DFT results

HfSH2 [R3m]; PBEsol; volume: 11 Å³/atom
NaCuHgSnSSe3 [P1]; r2SCAN; volume: 26 Å³/atom
C2 Mo1 Si1 Ti2 [No. 156]; PET-MAD-S 1.6 (machine-learned potential); volume: 12 Å³/atom
CsK2RbAu2P2 [Pm]; PBEsol; volume: 30 Å³/atom
C1 Ge1 Si2 [No. 156]; PET-MAD-S 1.6 (machine-learned potential); volume: 15 Å³/atom
Al1 As2 Ga4 In1 Sb4 [No. 5]; PET-OMAD-S (machine-learned potential); volume: 28 Å³/atom
RhCo2Al4 [R-3m]; r2SCAN+SOC; volume: 13 Å³/atom
Cl1 N1 O1 [No. 14], at 4 GPa; PET-MAD-S 1.6+D3(BJ) (machine-learned potential); volume: 16 Å³/atom
Au1 Si1 Sr1 [No. 119]; r2SCAN; volume: 24 Å³/atom
Cd1 S1 Se1 Te2 Zn3 [No. 8]; r2SCAN0+SOC; volume: 26 Å³/atom
bismuthinite (Bi2S3), +1.5% (100) biaxial strain; r2SCAN+D3(BJ); volume: 25 Å³/atom [observed: unstrained Bi2S3 (Pnma): volume = 25.36 Å³/atom (diffraction)]
Mo1 Ta1 W3 [No. 107]; SevenNet-l3i5 (machine-learned potential); volume: 16 Å³/atom
orthorhombic NiGe [Pnma]; r2SCAN; volume: 13 Å³/atom [observed: volume = 13.40 Å³/atom (diffraction)]
As2 Eu1 Mg2 [No. 164], -1.5% (0001) biaxial strain; HSE06; volume: 24 Å³/atom
Ge2 Pb1 [No. 44]; HSE06; volume: 29 Å³/atom
Ag1 Ni1 Y1 Zn1 [No. 160]; HSE06; volume: 19 Å³/atom
Al1 Co3 Cu1 W1 [No. 139]; HSE12s (remark: doubtful: the cell isn't fully relaxed); volume: 13 Å³/atom
Li3Sb [Pm-3n]; r2SCAN; volume: 18 Å³/atom [observed: Li3Sb (Fm-3m): volume = 17.64 Å³/atom (diffraction)]
Al2 Br6 Ra1 [No. 146]; rVV10; volume: 36 Å³/atom
KCaBr3 [R-3]; r2SCAN+rVV10; volume: 35 Å³/atom
Ba1 Ge2 Ir1 Pt1 [No. 119]; r2SCAN+SOC; volume: 22 Å³/atom
Br3 Cs1 Ga1 [No. 12]; r2SCAN; volume: 40 Å³/atom
In1 Sc2 Zr1 [No. 123]; PET-OMAD-S (machine-learned potential) (remark: doubtful: it relaxed to a cell whose proportions differ from the given one's by over 8%); volume: 22 Å³/atom
Br6 Cs1 Mg1 Sb1 [No. 149], at 1.5 GPa; HSE06; volume: 36 Å³/atom
H2 Se1 Sr2 [No. 139]; r2SCAN+D3(BJ); volume: 20 Å³/atom
Cd4HgSTe4 [R3m]; N12; volume: 33 Å³/atom
Ga1 N8 Sc7 [No. 123]; HSE06; volume: 11 Å³/atom
CsRbK2Cd4As4 [C2/m], -1.2% uniaxial strain along [001]; r2SCAN; volume: 32 Å³/atom
Cd2 Pb3 S3 Te2 [No. 160]; r2SCAN; volume: 27 Å³/atom
Ag1 Au2 Cu2 [No. 15], -0.75% (001) biaxial strain; HSE06; volume: 15 Å³/atom
Cd3 Sn1 Zn2 [No. 123]; HISS; volume: 21 Å³/atom
As1 Ca1 K1 [No. 129]; BLYP; volume: 35 Å³/atom